Simulation summary

BaSi<sub>7</sub>P<sub>10</sub> (P1) / PET-OMat-S (machine-learned potential) / mean atomic volume: 20.8 Å3/atom
Gd2Si2O7 (C2/m) / r²SCAN / mean atomic volume: 13.5 Å3/atom; vs measured: Gd2Si2O7 (P-1): volume 12.29 Å³/atom (diffraction)
LaFeS3 (Pnma) / GGA-PBEsol / mean atomic volume: 18.6 Å3/atom
Rb2PbTe2 (Ibam) / HSE / mean atomic volume: 47.8 Å3/atom
La<sub>2</sub>YBiO<sub>4</sub>Te<sub>2</sub> (Amm2), [010] axis strained uniaxially by -1% / GGA-PBEsol / mean atomic volume: 20.3 Å3/atom
RuCu3Ga5 (I-4m2) / CHGNet 0.3.0 (machine-learned potential) (remark: doubtful: it relaxed to a cell whose proportions differ from the given one's by over 8%) / mean atomic volume: 16.3 Å3/atom
C13H16Ru (P212121), at 2 GPa / r2SCAN+D3(BJ) / mean atomic volume: 7.6 Å3/atom; vs measured: C13H16Ru (P212121) at ambient pressure: volume 8.90 Å³/atom (150 K, diffraction)
Zn<sub>2</sub>SiO<sub>4</sub>-V (Imma) / r²SCAN / mean atomic volume: 9.9 Å3/atom; vs measured: volume 9.90 Å³/atom (diffraction)
Ta<sub>3</sub>Ru (Pm-3n) / HSE03 / mean atomic volume: 16.8 Å3/atom
Ba2TlNbO6 (R-3) / AM05 / mean atomic volume: 14.8 Å3/atom
Cu<sub>5</sub>Zn<sub>4</sub>In (P4/mmm), [110] axis strained uniaxially by +1.6% / GGA-PBEsol / mean atomic volume: 13.2 Å3/atom
ordered Ta<sub>1.5</sub>Nb<sub>0.5</sub>O<sub>5</sub> (Cm) / vdW-DF / mean atomic volume: 14.4 Å3/atom
rhombohedral Bi, -1% biaxial strain parallel to (10-10) / GGA-PBEsol / mean atomic volume: 33.9 Å3/atom; vs measured: unstrained Bi (R-3m): volume 35.38 Å³/atom (diffraction)
Ni<sub>7</sub>Ge (P-6m2), +1.2% biaxial strain parallel to (0001) / rVV10 / mean atomic volume: 11.5 Å3/atom
Sc<sub>2</sub>Zr<sub>3</sub>Co<sub>2</sub> (C2/m), at p = 3 GPa / GGA-PBEsol / mean atomic volume: 18.3 Å3/atom
Ta<sub>6</sub>VFe (Cmmm) / GGA-PBEsol / mean atomic volume: 16.2 Å3/atom
MgSiO<sub>3</sub> (P2<sub>1</sub>/c) / r²SCAN / mean atomic volume: 10.4 Å3/atom; vs measured: MgSiO3 (Pbca): volume 10.42 Å³/atom (diffraction)
Fe6PtPd (Fm-3m), +1.5% uniaxial strain along [001] / WC / mean atomic volume: 12.5 Å3/atom
PdCu<sub>6</sub>Ge (P-6m2) / r²SCAN / mean atomic volume: 12.4 Å3/atom
Na9NTe3 (Pm-3m) / PBEsol+D3(BJ) / mean atomic volume: 23.9 Å3/atom
NaSrHfNbO6 (F-43m), +2% biaxial strain in the (001) plane / GGA-PBEsol / mean atomic volume: 13.5 Å3/atom
PtGe<sub>2</sub>SSe<sub>2</sub> (P3m1) / SOGGA11 / mean atomic volume: 18.5 Å3/atom
Ni<sub>3</sub>S<sub>4</sub> (R-3m) / rev-vdW-DF2 / mean atomic volume: 14.9 Å3/atom; vs measured: Ni3S4 (Fd-3m): volume 15.10 Å³/atom (diffraction)
orthorhombic BaSi<sub>2</sub>, at p = 2 GPa / PET-OMat-S (machine-learned potential) / mean atomic volume: 27.9 Å3/atom; vs measured: BaSi2 (Pnma) at ambient pressure: volume 29.03 Å³/atom (diffraction)
LaTlS<sub>2</sub> (R-3m) / MACE-MPA-0 (machine-learned potential) / mean atomic volume: 29.9 Å3/atom
IrPt<sub>2</sub>PdSi<sub>4</sub> (Pm) / DFT-LDA / mean atomic volume: 14.4 Å3/atom
Ge<sub>7</sub>C (P-43m), -0.8% biaxial strain parallel to (111) / CHGNet 0.3.0 (machine-learned potential) / mean atomic volume: 20.2 Å3/atom
SrGaSiH (P3m1), -2.4% biaxial strain in the (10-10) plane / MS2 / mean atomic volume: 18.1 Å3/atom; vs measured: unstrained SrGaSiH (P3m1): volume 19.00 Å³/atom (diffraction)
Cd<sub>6</sub>SnO<sub>8</sub> (Fm-3m), at p = 2 GPa / r²SCAN / mean atomic volume: 13.7 Å3/atom
ZrNbO<sub>4</sub> (R-3m) / GGA-PBEsol / mean atomic volume: 10.5 Å3/atom
Ca<sub>5</sub>MnSe<sub>6</sub> (C2/m) / MACE-MPA-0 (machine-learned potential) / mean atomic volume: 25.6 Å3/atom
MgHfPtZn (P42/mmc), +2.4% biaxial strain in the (001) plane / PET-OMAD-S (machine-learned potential) / mean atomic volume: 17.0 Å3/atom